r²SCAN+U gives NiCaO3 (R-3, #148) a magnetization M of 0.0 μB per atom.
DFT-r2SCAN gives Zr3O (R-3c, #167) a magnetization M of 0.0 μB per atom.
DFT-r2SCAN predicts that Au2ReSc3 (P-3m1, #164) has a magnetization M of 0.0 μB per atom.
r²SCAN+U predicts that Hf2CeO6 (I4/mmm, #139) has a magnetization M of 0.0 μB per atom.
r²SCAN+U gives ε-TiO a magnetization M of 0.0 μB per atom.
DFT-r2SCAN gives CoMn2Li3P3 (P4/nmm, #129) a magnetization M of 0.1 μB per atom.
DFT-PBE gives GaOHF2 (Pna21, #33) a magnetization M of 0.0 μB per atom.
r²SCAN+rVV10 predicts that Pd3BiO4 (Pm-3n, #223) has a magnetization M of 0.0 μB per atom.
DFT-PBE predicts that Sn4Ir4Ba3 (I-43m, #217) has a magnetization M of 0.0 μB per atom.
r²SCAN+rVV10 gives NiHg2K2Se4 (C2/m, #12) a magnetization M of 0.0 μB per atom.
r²SCAN+rVV10 gives Sc2RbSbS5 (C2/m, #12) a magnetization M of 0.0 μB per atom.
DFT-r2SCAN gives CuPbSeF (P4/nmm, #129) a magnetization M of 0.0 μB per atom.
DFT-PBE gives Mg2PtSn (F-43m) a magnetization M of 0.0 μB per atom.
DFT-r2SCAN predicts that MnFeB2 (Pmc21) has a magnetization M of 1.1 μB per atom. In the lab, MnFeB2 (alloy, Pnma) shows a saturation moment per atom of 0.6816 μB (magnetometry).
DFT-r2SCAN predicts that Li3CaLa2Tl3 (Amm2) has a magnetization M of 0.0 μB per atom.
r²SCAN+rVV10 predicts that NbBeF6 (C2/m, #12) (remark: the magnetic order is undecided) has a magnetization M of 0.0 μB per atom.
DFT-HSE06 gives quartz-type BPO4 (P3121) a magnetization M of 0.0 μB per atom.
DFT-r2SCAN gives GaPd2Eu (Cmcm, #63) (remark: the magnetic order is undecided) a magnetization M of 1.7 μB per atom.
r²SCANh gives Sr4BaS5 (Immm, #71) a magnetization M of 0.0 μB per atom.
DFT-r2SCAN predicts that ZrUO4 (P-1, #2) (remark: the magnetic order is undecided) has a magnetization M of 0.0 μB per atom.
DFT-r2SCAN gives Pd5La (P6/mmm, #191) a magnetization M of 0.0 μB per atom.
DFT-r2SCAN predicts that BaNaSeF (P4/nmm, #129) has a magnetization M of 0.0 μB per atom.
vdW-DF-cx gives TaTlBr6 (I-4, #82) a magnetization M of 0.0 μB per atom.
DFT-r2SCAN predicts that Nb6Mn3O11 (P-3m1, #164) has a magnetization M of 0.0 μB per atom.